{"compound": "Zr3Mo2Si3", "space_group": "P63/mcm", "method": "r²SCAN", "formation enthalpy [eV per atom]": -0.7}
{"compound": "C5Si7", "space_group": "P3m1", "system": "applied [1-100]–[0001] shear of +5.4%", "method": "GFN1-xTB (tight binding)", "electronic DOS in a window of about ±0.4 eV centered on the Fermi energy [states/eV per atom]": 0.149, "strain energy [meV per atom]": 8.790, "stress in shear [GPa]": 4.140}
{"compound": "VZrC2", "space_group": "P4/mmm", "method": "GGA-PBEsol", "wavenumber of the lowest-lying optical phonon at the Brillouin zone centre (negative if imaginary) [1/cm]": 157.5}
{"compound": "K8Te3Se", "space_group": "Pm-3m", "method": "PBE+D3(BJ)", "wavenumber of the lowest-lying optical phonon at the Brillouin zone centre (negative if imaginary) [1/cm]": 57.18}
{"compound": "CsF", "space_group": "F-43m", "expt.": "CsF (rocksalt, Fm-3m): band gap = 9.9 eV", "method": "B3PW91", "theoretical energy band gap [eV]": 7.0}
{"compound": "Ruddlesden–Popper TiLaKO4", "system": "+1% isotropic strain within the (001) plane", "expt.": "unstrained TiLaKO4 (P4/nmm): band gap = 4.09 eV (powder)", "method": "LDA", "theoretical energy band gap [eV]": 2.3}
{"compound": "VHf", "space_group": "P-6m2", "method": "GGA-PBEsol", "magnetization M [Bohr magnetons per atom]": 0.5}
{"compound": "SiTe2", "space_group": "P-3m1", "method": "PBE+D3(BJ)", "wavenumber of the lowest-lying optical phonon at the Brillouin zone centre (negative if imaginary) [1/cm]": 83.95}